First-principles data

Compound; Symmetry; Case; Functional; Remark; Volume per atom [A^3/atom]; experiment
FeMnNi₂; Pmmm, #47; -; MEAM (force field); -; 11.6; -
BrMg₂P; P3m1, #156; -; SCAN; -; 22.8; -
InAlAsSb; Pmm2; +3.6% uniaxial strain along [001]; PBE+D3(BJ); -; 28.7; -
rock-salt magnesium selenide; -; -; PBE+D3; -; 20.9; -
AgSe; Pnma, #62; -; PET-OMAD-S+D3(BJ) (machine-learned potential); doubtful: it relaxed to a cell whose proportions differ from the given one's by over 8%; 19.3; -
Ti2CN; Pmmm; P4/mmm order; MACE-MPA-0 (machine-learned potential); -; 9.8; -
Nb2N; P-3m1; -; PBEsol; -; 13.4; -
SnSiO4; P21; +3% biaxial strain in the (001) plane; PBE; -; 19.3; -
ZrTi2VSi4; Pmmm; at 12 GPa; r2SCAN+D3(BJ)-ATM; -; 13.6; -
LaNi₂S₆Sr; Fm3̄m, #225; -; r2SCAN; -; 19.0; -
Cd₂S₃SeZn₂; R3m, #160; [0001] axis strained uniaxially by +1.5%; PBEsol; -; 22.8; -
MoO₅W; I4mm, #107; under an applied pressure of 20 GPa; rev-vdW-DF2; -; 13.5; -
GeSi; Pmma, #51; -; r2SCAN; -; 21.4; -
zinc-blende boron monophosphide; -; -; PET-MAD-S 1.6+D3(BJ) (machine-learned potential); -; 11.6; volume 11.68 Å³/atom (diffraction)
lead metagermanate; Cm, #8; -; PBE; -; 16.5; PbGeO3 (R-3): volume 17.08 Å³/atom (293 K, diffraction)
MnP-type nickel monosilicide; -; -; PBE; -; 12.2; volume 12.10 Å³/atom (diffraction)
InGe2N; P63/mmc; -; MACE-MPA-0 (machine-learned potential); -; 18.2; -
Si₈TaTi₃; Pmm2, #25; -; RPBE; -; 14.8; -
CNTaW; R3m, #160; -; PBEsol; -; 10.7; -
Ni₃Pd; C2/m, #12; [001] axis strained uniaxially by +1.6%; PBE; -; 12.1; -
AlAs₂In₂N; Cm, #8; -; PBE; -; 22.2; -
BaPt5; P6/mmm; -; rSCAN; -; 19.4; -
NaMnH3; Pm-3m; -1.5% biaxial strain in the (111) plane; PBEsol; not the ground state; 9.9; -
BaO₆PbTi₂; P4/mmm, #123; -; MACE-MPA-0 (machine-learned potential); -; 12.8; -